crystal  space group  case  measured  functional  result
CsCl-type YTl  Pm-3m  -  volume 26.39 Å³/atom (diffraction)  LDA  average volume per atom 25 Å³ per atom
delafossite GaCuO2  -  +2.4% uniaxial strain along [0001]  -  PBEsol  CBM effective mass 0.44 mₑ